Calculated properties

| formula | symmetry | theory | volume [Å³/atom] | measured |
|---|---|---|---|---|
| SrNi2As2 | I4/mmm | DFT-PBEsol | 17.1 | - |
| KCu3As2 | C2/m | r²SCAN+rVV10 | 17.8 | - |
| HfRhPd4 | Cmmm | DFT-r2SCAN | 15.4 | - |
| Fe5Ir3 | P4/mmm | DFT-r2SCAN | 13.2 | - |
| Cu3AsS4 | P-43m | DFT-HSE06 | 18.4 | Cu3AsS4 (Pmn21): volume = 18.46 Å³/atom (diffraction) |
| Ta2Co3Ge | P6_3/mmc | DFT-r2SCAN | 12.9 | - |
| Bi3Mo2SbO12 | P1 | DFT-r2SCAN | 14.0 | - |
| PbSbO2I | I4mm | HSE06+D3 | 20.3 | - |
| BiAsTeSe2 | R3m | optB88-vdW | 28.4 | - |
| Hf2FeAl3 | R-3m | DFT-r2SCAN | 16.5 | - |
| NaLiTe | Pnma | PBE0 | 24.4 | volume = 25.07 Å³/atom (diffraction) |
| scheelite-type sodium lanthanum tungstate | I-4 | DFT-HSE06 | 14.0 | - |
| In5Ge | Cmmm | DFT-r2SCAN | 25.5 | - |
| ThAuSi | P-6m2 | DFT-r2SCAN | 22.3 | volume = 21.81 Å³/atom (diffraction) |
| Sc2Mg2Ag | I4/mmm | DFT-r2SCAN | 22.0 | - |
| Sc2Co | I4/mcm | r²SCAN+rVV10 | 18.6 | volume = 19.04 Å³/atom (diffraction) |
| PbCd2O4 | Imma | DFT-HSE06 | 14.7 | - |
| GdRuSn | P-62m | DFT-r2SCAN | 21.3 | - |
| Ca2AuN | Cmcm | DFT-r2SCAN | 19.6 | volume = 19.89 Å³/atom (diffraction) |
| Y3Zr5O3N4 | R3m | DFT-r2SCAN | 13.7 | - |
| Ba3Pt2O7 | Cc | DFT-r2SCAN | 16.2 | - |
| ScIn2Se4 | R-3m | vdW-DF-cx | 27.1 | - |
| CdBeS2 | Pna2_1 | r²SCAN+rVV10 | 18.9 | - |
| SiAs2Te4 | R-3m | vdW-DF3-opt2 | 26.8 | - |